{"compound": "LiMg2O4", "space_group": "Imma", "method": "PBEsol", "volume [Å³ per atom]": 10.5}
{"compound": "Co₅Mo₃", "space_group": "R32", "method": "PET-OMat-S (machine-learned potential)", "bulk modulus [GPa]": 216}
{"compound": "Ge₂As₂Te₅", "space_group": "P3̄m1", "system": "under uniaxial strain of +0.5% in the [112̄0] direction", "method": "LDA", "energy relative to the unstrained cell [meV/atom]": 0.158, "uniaxial stress, positive in tension [GPa]": 0.397}
{"compound": "lithium bismuthate (LiBiO₃)", "space_group": "R3̄", "method": "SevenNet-0+D3(BJ) (machine-learned potential)", "bulk modulus [GPa]": 71}
{"compound": "ordered Sn₀.₁₂₅Ge₀.₆₂₅Si₀.₂₅", "space_group": "Cm", "method": "PBE", "formation energy [eV per atom]": 0.04}
{"compound": "PbRe₂O₆", "space_group": "R3̄m", "system": "under uniaxial strain of +1.2% in the [0001] direction", "method": "PET-MAD-S 1.6 (machine-learned potential)", "volume [Å³ per atom]": 13.0}
{"compound": "NbTiS₃Se", "space_group": "P3m1", "method": "PBE+D3(BJ)", "volume [Å³ per atom]": 19.1}
{"compound": "CaCd2ZnO4", "space_group": "P3m1", "method": "MACE-MPA-0 (machine-learned potential)", "elastic constant C44 [GPa]": 20.49}
{"compound": "cubic PbTiO3", "space_group": "Pm-3m", "method": "HSE06", "calculated smallest direct gap [eV]": 2.766}
{"compound": "manganese dibromide (MnBr₂)", "space_group": "C2/m", "system": "at a pressure of 0.5 GPa", "method": "PBE", "net magnetic moment [μB per atom]": 0.00}
{"compound": "zinc-blende InAs", "space_group": "F-43m", "system": "+2.4% biaxial strain in the (111) plane, other dimensions held", "method": "GFN1-xTB (tight binding)", "energy relative to the unstrained cell [meV/atom]": 11.24, "mean in-plane stress, positive in tension [GPa]": 2.529}
{"compound": "AlGaN2", "space_group": "P4/mmm", "method": "HSE06@PBE", "calculated band gap [eV]": 2.36}
{"compound": "YIr", "space_group": "Pm3̄m", "system": "lattice parameters set to LuIr values", "method": "SevenNet-0 (machine-learned potential)", "bulk modulus [GPa]": 178}
{"compound": "Mo3ReS8", "space_group": "Imm2", "system": "at 2 GPa", "method": "PBE", "calculated band gap [eV]": 0.00}
{"compound": "C40 tantalum disilicide", "space_group": "P6₂22", "method": "PBEsol", "volume [Å³ per atom]": 14.3, "experiment": "volume 14.47 Å³/atom (diffraction)"}
{"compound": "L12 PtNi3", "space_group": "Pm-3m", "system": "at 4 GPa", "method": "PBE", "net magnetic moment [μB per atom]": 0.61, "experiment": "PtNi3 (Cu3Au type, Pm-3m) at ambient pressure: saturation moment per atom 0.415 μB (0 K, ordered state)"}
{"compound": "L12 AuCu3", "space_group": "Pm-3m", "method": "PBE", "remark": "doubtful", "mean Fermi velocity [10⁵ m/s]": 8.376}
{"compound": "MgPt₂", "space_group": "Fd3̄m", "system": "lattice parameters set to NaPt₂ values", "method": "PBE", "bulk modulus [GPa]": 135}
{"compound": "barium monosilicide (BaSi)", "space_group": "Cmcm", "method": "PBE", "volume [Å³ per atom]": 31.8, "experiment": "volume 30.97 Å³/atom (diffraction)"}
{"compound": "TiVO₃", "space_group": "R3̄", "system": "+1% isotropic strain within the (0001) plane", "method": "PBE", "remark": "not the ground state", "calculated band gap [eV]": 0.00}
{"compound": "hexagonal close-packed elemental tin", "method": "SCAN", "volume [Å³ per atom]": 26.8, "experiment": "Sn (I41/amd): volume 27.05 Å³/atom (diffraction)"}
{"compound": "ordered Sc₂Se₁.₅Te₁.₅", "system": "2D sheet", "method": "HSE06", "electron affinity [eV]": 4.57}
{"compound": "Co₄PtGe", "space_group": "P6̄m2", "method": "PBEsol", "net magnetic moment [μB per atom]": 0.89}
{"compound": "Ti₃SiO₈", "space_group": "C2/m", "method": "r2SCAN", "density [g/cm³]": 4.253, "mean distance to the nearest neighbour [Å]": 1.851, "lattice constant a [Å]": 8.941, "lattice constant b [Å]": 5.804, "lattice constant c [Å]": 4.510, "β of the conventional cell [°]": 90.13}
{"compound": "CuMnO₂", "space_group": "P1̄", "system": "at a pressure of 4.5 GPa", "method": "r2SCAN", "mean electron effective mass [electron masses]": 0.97}
{"compound": "magnesium metagermanate (MgGeO₃)", "space_group": "I4/mcm", "method": "MACE-MPA-0 (machine-learned potential)", "formation energy [eV per atom]": -2.01, "experiment": "MgGeO3 (phase not stated): formation enthalpy -1208.3 kJ/mol (298 K)"}
{"compound": "Pd4GeSi3", "space_group": "Pm", "method": "SevenNet-l3i5 (machine-learned potential)", "shear modulus (Hill average) [GPa]": 32.36, "Young's modulus (Hill average) [GPa]": 90.39, "Poisson's ratio (Hill average)": 0.397, "longitudinal speed of sound in a polycrystal [km/s]": 4.925, "transverse speed of sound in a polycrystal [km/s]": 2.039, "elastic Debye temperature [K]": 275.3}
{"compound": "Li₂MgPb", "space_group": "P6₃/mmc", "method": "PET-MAD-S 1.6 (machine-learned potential)", "formation energy [eV per atom]": -0.31}
{"compound": "ordered Mg₀.₇₅Zn₀.₂₅O", "space_group": "C2/m", "system": "ε_biax = -3.6% in the (001) plane, all other strains zero", "method": "vdW-DF-C09", "remark": "doubtful", "hole mass (harmonic mean over directions) [m_e]": 1.481}
{"compound": "demicheleite-(I) (bismuth thioiodide)", "space_group": "Pnma", "system": "under uniaxial strain of +3% in the [010] direction", "method": "PBE+D3(BJ)", "energy relative to the unstrained cell [meV/atom]": 3.359, "uniaxial stress, positive in tension [GPa]": 1.175}
{"compound": "BaAl₂HfO₆", "space_group": "P4/mmm", "method": "HSE06", "calculated band gap [eV]": 3.53}
{"compound": "FeNi₃AgAl₃", "space_group": "P4mm", "method": "WC", "formation energy [eV per atom]": -0.37}